First-principles data

According to GGA-PBEsol, a neutral N vacancy (site 1 of 2) in Y3Sc2AlN6 in C2/m (36-atom cell, from the pure elements) has an energy of formation of 3.1 eV.
At the AM05 level, the neutral point defect Ni(i) in trigonal barium disilicide (54-atom cell, Si-rich growth conditions) (remark: doubtful: it includes the strain energy of another functional's geometry) shows an energy of formation of 0.7 eV.
According to r²SCAN, the point defect Cu(Ru) in tetragonal CaNiRuGe2 in I-4m2, No. 119 (on 1 of 5 sublattice sites) has a unit cell dimension a of 4.054 angstrom, a cell parameter along the c axis of 10.38 angstrom, an average distance from the impurity site to the 4 nearest atoms of 2.379 angstrom and a ΔV_atom/V_atom of -0.327 %.
According to r²SCAN, a (11-20) slab of hexagonal Be2Hf in P6/mmm, No. 191 (d_slab = 11.3 Å) has a vacuum work function of 4.3 eV.
According to r²SCAN, the point defect W(Ta) in tetragonal TaNbAl2 in P4/mmm, No. 123 (on 1 of 8 sublattice sites) has a mean density of states in a window of roughly ±0.4 eV centred on EF of 0.462 states/eV per atom.
According to HSE, a (311) slab of fluorite-type PtIn2 (d_slab = 3.8 Å) has a calculated bandgap energy of 0.0 eV.
At the r²SCAN level, the point defect Na(Rb) in orthorhombic RbI3 (rubidium triiodide) in Pnma, No. 62 (on 1 of 8 sublattice sites) shows a substitution energy E_sub of 1.0 eV.
At the SevenNet-l3i5 (machine-learned potential) level, orthorhombic La2PtN2 in Fmmm, No. 69 shows a bulk elastic modulus of 111 GPa.
At the DFT-LDA level, a (001) slab of monoclinic Mn3Co2 in C2/c, No. 15 (d_slab = 8.7 Å) (remark: doubtful) shows a mean density of states in a window of roughly ±0.2 eV centred on EF of 1.454 states/eV per atom, an electron spin polarization in an energy window around EF of -2.36 % and a highest spin moment of any atom of 3.248 μB.
At the GGA-PBEsol level, the neutral point defect Fe(Ni) (next to 4 Fe and 8 Pt) in monoclinic Fe2Pt4Ni3 in C2/m, No. 12 (supercell of 36 atoms) shows a mean density of states in a window of roughly ±0.4 eV centred on EF of 1.041 states/eV per atom, an electron spin polarization in an energy window around EF of -32.18 %, a cell spin magnetic moment of 38.67 μB and a highest spin moment of any atom of 3.023 μB.
According to DFT-LDA, a neutral Mn vacancy (site 2 of 2) in MgMn2P2O8F2 in P1 (30-atom cell) (remark: doubtful) has a calculated maximum gap around the Fermi energy of 0.545 eV.
According to r²SCAN, BaAu2SiS2Se2 in P21212 has an electron band mass of 0.30 mₑ.
According to r²SCAN, rhombohedral Y8GeTe3Se3 in R-3m, No. 166 has a unit cell dimension a of 8.313 angstrom and a cell parameter along the c axis of 20.95 angstrom.
At the HSE level, the point defect Sc(Cu) in stannite copper cadmium tin selenide (on 1 of 10 sublattice sites) (remark: doubtful) shows a calculated maximum gap around the Fermi energy of 0.539 eV. In the lab, undoped Cu2CdSnSe4 (I-42m) shows a band gap of 0.96 eV.
At the PET-OMat-S (machine-learned potential) level, the neutral point defect Va(Ti) (site 1 of 2) in hexagonal Ti4GaC2S in P-6m2, No. 187 (32-atom cell, chemical potentials of the pure elements) shows an energy of formation of 4.5 eV.
At the r²SCAN level, Au substituting for V in B2 VRu in Pm-3m (1 in 16) shows a substitution energy E_sub of 0.5 eV.
At the r²SCAN level, a neutral Ca-on-Pd antisite (site 2 of 4) in CaMg2Pd9 in P4/mmm (24-atom cell, from the pure elements) shows an energy of formation of -0.6 eV.
At the TASK level, the (11-20) surface of Ga5P2Sb3 in R3m (4.1 Å film) shows an EA of 3.3 eV.
According to GGA-PBEsol, the point defect Cd(Zn) (site 1 of 2) in orthorhombic ZnTe (zinc telluride) in Pmmn, No. 59 (on 1 of 12 sublattice sites) has a unit cell dimension a of 4.313 angstrom, a b of 13.28 angstrom, a cell parameter along the c axis of 6.519 angstrom, an average distance from the impurity site to the 4 nearest atoms of 2.769 angstrom and a ΔV_atom/V_atom of 2.023 %.
At the r2SCAN+rVV10 level, the point defect Ge(N) in cubic copper(I) nitride (on 1 of 8 sublattice sites) shows a calculated energy separation between the highest filled and lowest empty states of 0.000 eV.
According to TM, Bi substituting for Cd in stannite Cu2CdSiTe4 in I-42m (1 in 4) (remark: doubtful) has a cell spin magnetic moment of 0.251 μB and a highest spin moment of any atom of 0.058 μB.
At the r2SCAN+SOC level, the (001) surface of TaNb11 in Immm (9.8 Å film) shows a calculated bandgap energy of 0.0 eV.
At the r²SCAN level, a (10-10) slab of trigonal Ru2RhAl3 in P-3m1, No. 164 (d_slab = 10.9 Å) shows a mean density of states in a window of roughly ±0.2 eV centred on EF of 0.525 states/eV per atom.
According to HISS, a (001)-oriented film of Mn4Al3 (≈10-Å-thick layer, film plane {100} in the underlying cubic frame) has a mean density of states in a window of roughly ±0.2 eV centred on EF of 0.366 states/eV per atom.
According to r²SCAN, a neutral Zr-on-V antisite in ZrVF6 in I4/mmm (32-atom cell, from the pure elements) (remark: doubtful) has an energy of formation of 1.0 eV.
According to HSE, a (010) slab of monoclinic Ca3YZr2N6 in C2/m, No. 12 (d_slab = 15.1 Å) (remark: doubtful: it includes the strain energy of another functional's geometry) has a surface energy σ of 1.9 J m⁻².
At the PBEsol+D3(BJ) level, the point defect Ge(N) in orthorhombic PNF2 in Cmc21, No. 36 (on 1 of 8 sublattice sites) shows a cell spin magnetic moment of 1 μB and a highest spin moment of any atom of 0.177 μB.
According to r²SCAN, the point defect Al(Hg) (next to 2 Se and 2 Te) in monoclinic Hg2Zn4SeTe5 in Cm, No. 8 (on 1 of 6 sublattice sites) has a unit cell dimension a of 14.52 angstrom, a b of 4.390 angstrom, a cell parameter along the c axis of 12.39 angstrom, an average distance from the impurity site to the 4 nearest atoms of 2.565 angstrom and a ΔV_atom/V_atom of -0.193 %.
At the r²SCAN level, monoclinic Y2Sc3InN6 in Pm, No. 6 shows a unit cell dimension a of 4.686 angstrom, a b of 4.688 angstrom and a cell parameter along the c axis of 7.348 angstrom.
According to TM, monoclinic Al8N4P2SbAs in Pm, No. 6 (remark: doubtful: it includes the strain energy of another functional's geometry) has a formation energy from the elements of -0.5 eV atom⁻¹.
At the GGA-PBEsol level, ZrTi3MoC4 in Cm shows an average volume per atom of 12 Å3/atom.
According to GGA-PBEsol, the point defect Sc(Pb) in plattnerite (lead dioxide) (on 1 of 8 sublattice sites) (remark: doubtful) has a cell spin magnetic moment of 0.263 μB and a highest spin moment of any atom of 0.044 μB.